DFT results

## SnS in P2<sub>1</sub>2<sub>1</sub>2<sub>1</sub>
SevenNet-0 (machine-learned potential) results
mean atomic volume: 26.0 Å3/atom
lab value: SnS (Pnma): volume 24.31 Å³/atom (diffraction)

## OsRuTe<sub>4</sub> in P2/m
PET-OMAD-S (machine-learned potential) results
mean atomic volume: 22.9 Å3/atom

## ScRu4Sn6 in I-42m
DFT (r2SCAN) results
mean atomic volume: 20.7 Å3/atom

## ZnBa<sub>2</sub> in I4/mcm
DFT (r2SCAN) results
mean atomic volume: 43.5 Å3/atom

## ZrSr<sub>2</sub>O<sub>4</sub> in Pbam
rigid-ion Morse (force field) results
mean atomic volume: 15.4 Å3/atom

## Cd<sub>2</sub>SrBaSb<sub>2</sub>Br<sub>2</sub> in P2/m
DFT (PBEsol) results
mean atomic volume: 32.6 Å3/atom

## ordered CsCl<sub>0.75</sub>Br<sub>0.25</sub> in I4/mmm
DFT (r2SCAN) results
mean atomic volume: 44.5 Å3/atom

## PbSe<sub>2</sub> in I4/mcm
DFT (PBEsol) results
mean atomic volume: 26.2 Å3/atom

## Au<sub>3</sub>Te<sub>6</sub>BrCl<sub>2</sub> in P1
rVV10 results
mean atomic volume: 30.1 Å3/atom

## NiPdGe<sub>2</sub> in P2<sub>1</sub>/m
DFT (r2SCAN) results
mean atomic volume: 14.7 Å3/atom

## Ag2Au6Sn in Imm2
DFT (r2SCAN) results
mean atomic volume: 18.1 Å3/atom

## Pd<sub>2</sub>LaMg in R-3m
DFT (r2SCAN) results
mean atomic volume: 21.8 Å3/atom